DFT results

Formula  Symmetry  Case  Method  Remark  Result  measured
β-LiGaO2  -  (010) in-plane biaxial strain of +0.5%  PET-OMat-S (machine-learned potential)  -  volume per atom 11 Å³ per atom  unstrained LiGaO2 (Pna21): volume = 10.75 Å³/atom (diffraction)
Ni3Cu3Sn2  Amm2  +3.6% biaxial strain in the (001) plane, other dimensions held  PBE  -  calculated energy band gap 0.0 eV  -
TaSe2  -  sheet  PBE  -  formation enthalpy -0.8 eV per atom  -
MnFe4B2P  I4/mcm, tetragonal  -  PBEsol  -  volume per atom 9 Å³ per atom  -
cubic BaZrO3  Pm-3m, cubic  relaxed from R3m  PBE  -  total (electronic + ionic) dielectric constant 67  static permittivity = 40 (ceramic, at 7 GHz)
ordered Na0.5Li0.5Cl0.5Br0.5  R3m, rhombohedral  -  PET-MAD-S 1.6 (machine-learned potential)  -  formation enthalpy -2.0 eV per atom  -
SiO2  Ima2, orthorhombic  (001) in-plane biaxial strain of +1%  revPBE+D3  doubtful: it relaxed to a cell whose proportions differ from the given one's by over 8%  calculated energy band gap 6.2 eV  unstrained SiO2 (phase not stated): band gap = 9.0 eV (indirect)
scheelite SrWO4  I41/a, tetragonal  P = 5 GPa  rev-vdW-DF2  doubtful  harmonic mean of the directional hole effective masses 2.277 m_0  -